We ran DFT-HSE06 on a neutral missing Sn atom (VSn) (site 1 of 2) in strontium calcium tin telluride SrCaSn2Te4 (P2/m) (32-atom supercell) and found that its calculated largest Eg near the Fermi energy is 1.675 eV and its calculated HOMO-LUMO energy gap ΔEHL is 0.000 eV.
We ran PBE0 on Ba4PbSeI2 (P2/m) and found that its calculated largest Eg near the Fermi energy is 0.831 eV and its calculated HOMO-LUMO energy gap ΔEHL is 0.831 eV.
We ran ωB97X on Cd substituting for Sn in Sn6SiO8 (I-4m2) (1 in 12) and found that its calculated largest Eg near the Fermi energy is 6.043 eV and its calculated HOMO-LUMO energy gap ΔEHL is 6.043 eV.
We ran DSH on Ce replacing vanadium (Ce_V) in calcium vanadium oxide CaV2O5 (Pmmn) (substituted fraction x = 1/8) (remark: doubtful) and found that its calculated largest Eg near the Fermi energy is 3.888 eV.
When Cl replacing Te (ClTe) in tetradymite-type Sb2SeTe2 (substituted fraction x = 1/14) is calculated with HSE06+D3(BJ), the calculated largest Eg near the Fermi energy is 0.411 eV and the calculated HOMO-LUMO energy gap ΔEHL is 0.000 eV. As measured, undoped Sb2SeTe2 (R-3m) has a band gap of 0.34 eV (296 K, optical transmission).
When WMo3S2Se6 (Pm) is calculated with DFT (LDA), the calculated largest Eg near the Fermi energy is 0.878 eV and the calculated HOMO-LUMO energy gap ΔEHL is 0.878 eV.
When Ni substituting for In in InNbO4 (P2/c) (1 in 4) is calculated with vdW-DF-cx (remark: doubtful), the calculated largest Eg near the Fermi energy is 1.219 eV.
When a free-standing 2D crystal of gallium selenide GaSe is calculated with DFT-r2SCAN, the calculated largest Eg near the Fermi energy is 2.450 eV and the calculated HOMO-LUMO energy gap ΔEHL is 2.450 eV.
We ran DFT-HSE06 on Ni replacing Al (NiAl) in silver zinc aluminum selenide AgZn2AlSe4 (I-42m) (substituted fraction x = 1/5) and found that its calculated largest Eg near the Fermi energy is 0.925 eV, its calculated HOMO-LUMO energy gap ΔEHL is 0.925 eV, its cell spin magnetic moment is 3 μ_B and its max. atomic spin moment ms is 1.608 μ_B.
When Si substituting for Sb (next to 3 Al and 1 Ga) in Ga3Al5As6Sb2 (Cm) (1 in 6) is calculated with DFT-HSE06 (remark: doubtful), the calculated largest Eg near the Fermi energy is 0.660 eV.
When Ge substituting for Mg in MgVO3 (Cmcm) (1 in 8) is calculated with DFT-HSE06, the calculated largest Eg near the Fermi energy is 3.199 eV, the calculated HOMO-LUMO energy gap ΔEHL is 3.199 eV, the cell spin magnetic moment is 8 μ_B and the max. atomic spin moment ms is 0.813 μ_B.
When S replacing O (SO) in barium bismuth oxide BaBi2O6 (P-31m) (substituted fraction x = 1/18) is calculated with DFT-PBEsol, the calculated largest Eg near the Fermi energy is 0.948 eV and the calculated HOMO-LUMO energy gap ΔEHL is 0.948 eV. As measured, undoped BaBi2O6 (P-31m) has a band gap of 2.6 eV (powder, 295 K, diffuse reflectance).
We ran DD-RSH-CAM on neutral Al on the Y site (AlY) (site 2 of 2) in yttrium scandium aluminum nitride Y2Sc3AlN6 (Pm) (24-atom supercell) and found that its calculated largest Eg near the Fermi energy is 1.792 eV and its calculated HOMO-LUMO energy gap ΔEHL is 1.792 eV.
When a neutral B vacancy (site 2 of 2) in InAl3B2P6 (P1) (24-atom cell) is calculated with DFT-HSE06, the calculated largest Eg near the Fermi energy is 0.618 eV and the calculated HOMO-LUMO energy gap ΔEHL is 0.000 eV.
We ran DFT-HSE06 on a neutral O vacancy (site 2 of 2) in Sc2CoSnO6 (R3) (40-atom cell) and found that its calculated largest Eg near the Fermi energy is 2.818 eV, its calculated HOMO-LUMO energy gap ΔEHL is 2.818 eV, its cell spin magnetic moment is 12 μ_B and its max. atomic spin moment ms is 2.686 μ_B.
We ran DSH on ZrSiO4 (I41/amd) and found that its calculated largest Eg near the Fermi energy is 7.829 eV and its calculated HOMO-LUMO energy gap ΔEHL is 7.829 eV. When it is measured, the band gap is 6.5 eV (body-centred tetragonal, approximate experimental value).